Calculated properties

## Ti4Ta3V (Im-3m, no. 229)
r2SCAN meta-GGA results
shear modulus G: 25 GPa
Young modulus: 70 GPa

## TlAgTe2 (I-42d), no spin
r2SCAN+rVV10 results
shear modulus G: 12 GPa
Young modulus: 32 GPa

## LaAuSn (F-43m, no. 216), NSP calculation
r2SCAN meta-GGA results
shear modulus G: 30 GPa
Young modulus: 80 GPa

## V5CN4 (Amm2, no. 38)
DFT (PBE) results
shear modulus G: 227 GPa
Young modulus: 551 GPa

## CsCl-type nickel beryllide
r2SCAN meta-GGA results
shear modulus G: 71 GPa
Young modulus: 190 GPa
lab value: Young's modulus 186 GPa

## YRe2B2 (Fddd), no spin
r2SCAN meta-GGA results
shear modulus G: 64 GPa
Young modulus: 174 GPa

## LiTaOF4 (P4/n, no. 85)
r2SCAN+rVV10 results
shear modulus G: 21 GPa
Young modulus: 53 GPa

## B20 cobalt monosilicide (P213, no. 198), NSP calculation
r2SCAN meta-GGA results
shear modulus G: 133 GPa
Young modulus: 337 GPa

## sphene (calcium titanium silicate) (C2/c, no. 15)
r2SCAN meta-GGA results
shear modulus G: 76 GPa
Young modulus: 191 GPa

## PaZrAs2 (R-3m, no. 166)
r2SCAN meta-GGA results
shear modulus G: 49.5 GPa
Young modulus: 130 GPa

## ZnSi4P4Br2 (R-3m, no. 166)
r2SCAN+rVV10 results
shear modulus G: 25 GPa
Young modulus: 61 GPa

## GdTa2V2C5 (R-3m, no. 166)
r2SCAN meta-GGA results
shear modulus G: 182 GPa
Young modulus: 441 GPa

## HfNbBe2B2 (P63/mmc)
r2SCAN meta-GGA results
shear modulus G: 200.7 GPa
Young modulus: 457 GPa

## LaBe2Si2 (I4/mmm, no. 139)
r2SCAN meta-GGA results
shear modulus G: 53.7 GPa
Young modulus: 135 GPa

## BaMn(CO3)2 (P63/m)
r2SCAN+rVV10 results
shear modulus G: 12 GPa
Young modulus: 34 GPa

## LaZn4 (Cmcm, no. 63)
DFT (PBE) results
shear modulus G: 27.8 GPa
Young modulus: 73 GPa

## hexagonal rhenium diboride
DFT (PBE) results
shear modulus G: 273.4 GPa
Young modulus: 647 GPa
lab value: shear modulus 273 GPa (hexagonal ReB2 type, 295 K, resonant ultrasound spectroscopy), Young's modulus 642 GPa (polycrystal, 300 K, resonant ultrasound spectroscopy)

## Pd3Au4Sn (P4mm, no. 99)
r2SCAN meta-GGA results
shear modulus G: 39 GPa
Young modulus: 109 GPa

## Na2Nb3B10 (R-3m, no. 166)
DFT (PBE) results
shear modulus G: 114 GPa
Young modulus: 274 GPa

## Ti2Ru4GaAs (P4/mmm, no. 123)
r2SCAN meta-GGA results
shear modulus G: 123 GPa
Young modulus: 316 GPa

## Na2RuP (P4/nmm, no. 129)
r2SCAN meta-GGA results
shear modulus G: 23 GPa
Young modulus: 55 GPa

## Tl2HgTiTe4 (I-42m)
r2SCAN+rVV10 results
shear modulus G: 13.6 GPa
Young modulus: 35 GPa

## SrBi2Te4 (R-3m, no. 166)
r2SCAN+rVV10 results
shear modulus G: 18 GPa
Young modulus: 46 GPa

## TiPt4InSi (P4/mmm, no. 123)
r2SCAN meta-GGA results
shear modulus G: 74 GPa
Young modulus: 199 GPa

## rubidium zirconate (Cmcm, no. 63)
r2SCAN+rVV10 results
shear modulus G: 22 GPa
Young modulus: 59 GPa

## Sc2TiNi3Si3 (Amm2, no. 38)
DFT (PBE) results
shear modulus G: 83 GPa
Young modulus: 209 GPa

## TiPdBe2 (P63/mmc, no. 194)
r2SCAN meta-GGA results
shear modulus G: 63 GPa
Young modulus: 166 GPa

## 1T-Lu2CCl2
r2SCAN+rVV10 results
shear modulus G: 29 GPa
Young modulus: 71 GPa

## V2CP MAX phase (P63/mmc, no. 194), NSP calculation
r2SCAN meta-GGA results
shear modulus G: 164 GPa
Young modulus: 400 GPa

## ScRu2Si2 (Pbcm, no. 57)
r2SCAN meta-GGA results
shear modulus G: 103.4 GPa
Young modulus: 264 GPa

## sodium dihydrogen phosphide (I-4, no. 82)
r2SCAN meta-GGA results
shear modulus G: 2 GPa
Young modulus: 6 GPa

## PdF4 (Fdd2)
r2SCAN meta-GGA results
shear modulus G: 21.3 GPa
Young modulus: 54 GPa